First-principles data

Q: What does PET-OMATPES (a learned potential that was trained on r²SCAN), at its own relaxed structure and not DFT's give for beryllium orthosilicate (#148)?
A: The atomic volume is 8.8 Å^3/atom.
In experiments on it, the volume is 8.82 Å³/atom (diffraction).

Task: estimate the revPBE+D3 result for thulium orthoferrite (#62).
Answer: atomic volume 11.0 Å^3/atom
In the lab, it shows a volume of 11.10 Å³/atom (diffraction).

Q: What does r²SCAN+D3 give for MoI2 (Cmce)?
A: The atomic volume is 35.2 Å^3/atom.
When it is measured, the volume is 34.64 Å³/atom (diffraction).

Q: What does r2SCAN give for inverse Heusler GaCoFe2?
A: The atomic volume is 11.8 Å^3/atom.
In the lab, GaCoFe2 (Fm-3m) shows a volume of 11.99 Å³/atom (diffraction).